Simulation summary

CBr3F [Pnma]
functional: r²SCAN+D3(BJ)
a-axis lattice constant: 8.525 Å
lattice parameter b: 9.709 Å
c lattice constant: 6.301 Å
calculated density: 3.448 g/cm³
mean NN distance: 1.700 Å
experimental value: a = 8.493, b = 9.644, c = 6.227 Å (1.5 K, powder neutron diffraction, on the paper's own axes)

In2B3N5 [I-4m2], at p = 2 GPa
functional: HSE
calculated E_g (direct): 1.724 eV

NiCo2Al3 [I4/mmm]
functional: r²SCAN
bulk elastic modulus: 177 GPa

ZnSc2Zr [P4/mmm]
functional: SevenNet-l3i5 (machine-learned potential)
bulk elastic modulus: 63 GPa